Computed values

rigid-ion Morse (force field) gives tetragonal O8Si2SnTi (space group I-4m2) an elastic constant C44 of 88.60 GPa, a Poisson's ratio (Hill average) of 0.327, a longitudinal speed of sound in a polycrystal of 8.447 km/s, a transverse speed of sound in a polycrystal of 4.287 km/s and an elastic Debye temperature of 654.2 K.

PET-OMAD-S+D3(BJ) (machine-learned potential) predicts that tetragonal S2Sn (space group I-42d) has an energy relative to the P63mc structure of 159.8 meV/atom.

MACE-MPA-0 (machine-learned potential) predicts that PdAuAgIn (space group F-43m) (+1.5% biaxial strain in the (111) plane) has a volume of 18.4 Å³ per atom.

MACE-MPA-0 (machine-learned potential) gives MgCdPb2O4 (space group P4mm) (remark: doubtful: it includes the strain energy of another functional's geometry) a formation energy of -1.41 eV per atom.

DFT-PBEsol predicts that MnO (space group R-3m) (-2% uniaxial strain along [11-20]) has a volume of 10.4 Å³ per atom. Measurements on unstrained MnO (Fm-3m) find a volume of 10.97 Å³/atom (diffraction).

DFT (LDA) gives orthorhombic GaIn3PSb3 (space group Pmm2) (at the lattice parameters of In3GaAsSb3) a theoretical band gap of 0.00 eV.

DFT-PBEsol gives orthorhombic AsInPSb (space group Pmm2) a longest distance from P to its first shell of neighbours of 2.986 Å.

rVV10 gives trigonal S2Se2TaW (space group P3m1) (+1.5% (0001) biaxial strain, out-of-plane dimension fixed) an energy relative to the unstrained cell of 6.516 meV/atom and a mean in-plane stress, positive in tension of 3.248 GPa.

DFT (LDA) gives Pb2TiSnO6 (space group P4mm) (-3.6% uniaxial strain along [001]) an electron effective mass of 0.47 electron masses.

DFT-PBE gives tetragonal C2TiV (space group P4/mmm) a density of states within about 0.2 eV of the Fermi level of 0.415 states/eV per atom and a mean Fermi velocity of 4.432 10⁵ m/s.

DFT-PBEsol predicts that Cs2FCl (space group P4/mbm) (on the lattice of Cs2FBr) has a mean distance to the nearest neighbour of 3.058 Å and a mean distance from the Cl site to its 14 nearest neighbours of 3.828 Å.

DFT-PBEsol gives orthorhombic Pt7Si4 (space group Imm2) ((100) biaxial strain, ε = +0.5%) a density of states within about 0.4 eV of the Fermi level of 0.323 states/eV per atom, an energy relative to the unstrained cell of 0.163 meV/atom and a mean in-plane stress, positive in tension of 0.671 GPa.

MACE-MPA-0 (machine-learned potential) gives Al3N2As (space group P3m1) a formation energy of -0.89 eV per atom.

MACE-MPA-0 (machine-learned potential) predicts that monoclinic O8Ta3Ti (space group P2/m) has a lowest optical phonon at the zone centre (negative if imaginary) of 60.40 cm⁻¹.

DFT (LDA) gives tetragonal O2SnZn (space group P4mm) a volume of 14.6 Å³ per atom.

DFT-PBE gives tetragonal CaMnSi (space group P4/nmm) (ε_[001] = +1.5%, uniaxial) a lattice constant a of 3.932 Å, a lattice constant c of 7.856 Å, a density of 3.366 g/cm³, a mean distance to the nearest neighbour of 2.601 Å, a shortest distance from Mn to its first shell of neighbours of 2.393 Å and a longest distance from Mn to its first shell of neighbours of 2.393 Å. Measurements on unstrained CaMnSi (P4/nmm) find a = 4.194 Å (300 K, powder X-ray diffraction).

DFT-r2SCAN gives SiGe (space group P21/m) (-2% biaxial strain in the (001) plane) a volume of 20.7 Å³ per atom.

LAK gives a 2D sheet of Al8SSe5Te2 an ionization energy of 5.81 eV.

DFT-PBEsol predicts that NaMnVF6 (space group P42nm) has a formation energy of -2.65 eV per atom.

DFT-r2SCAN gives tetragonal La3Si2 (space group P4/mbm) a volume of 28.2 Å³ per atom.

DFT-PBE gives tetragonal Sc2Se4Zn (space group I-42m) an electron effective mass of 0.66 electron masses.

PET-OMat-S (machine-learned potential) gives In2GaAl3N6 (space group Cm) (-2.25% biaxial strain in the (001) plane, other dimensions held) an energy relative to the unstrained cell of 15.83 meV/atom and a mean in-plane stress, positive in tension of -9.447 GPa.

DFT (LDA) gives rhombohedral BiSbSe2Te (space group R3m) ((0001) biaxial strain, ε = +1.5%) a volume of 28.6 Å³ per atom.

DFT-r2SCAN predicts that ZnCdTe2 (space group P-4m2) (+3.6% biaxial strain in the (001) plane) has an energy relative to the unstrained cell of 12.20 meV/atom and a mean in-plane stress, positive in tension of 1.693 GPa.

PET-OMat-S (machine-learned potential) predicts that Hf2W2CN3 (space group P-6m2) has an elastic constant C44 of 156.8 GPa.

vdW-DF-cx gives hexagonal CrSi2 a lowest optical phonon at the zone centre (negative if imaginary) of 208.5 cm⁻¹.

DFT-PBEsol gives cubic COZr2 (space group Fd-3m) (remark: doubtful: it includes the strain energy of another functional's geometry) an energy relative to the R-3m order of -3.149 meV/atom.

PBE+D3(BJ) predicts that trigonal PtSSe (space group P3m1) has an elastic constant C44 of 18.60 GPa.

PBEsol+D3(BJ) predicts that trigonal ordered Sn0.125Si0.875C (space group P3m1) ((0001) biaxial strain, ε = +2.4%) has a hole mass (harmonic mean over directions) of 0.604 m_e.

PBEsol+D3 predicts that tetragonal BaFPZn (space group P4/nmm) has a theoretical smallest direct gap of 0.375 eV.

MACE-MPA-0 (machine-learned potential) predicts that hexagonal CoCu3 (space group P-6m2) has a shear modulus (Hill average) of 49.90 GPa, a Young's modulus (Hill average) of 134.2 GPa, an elastic constant C11 of 225.7 GPa, an elastic constant C12 of 138.3 GPa, an elastic constant C13 of 79.66 GPa and an elastic constant C33 of 250.0 GPa.

DFT-r2SCAN predicts that trigonal LaO3Sc (space group P3m1) (at 3 gigapascals) has an electron effective mass of 1.04 electron masses.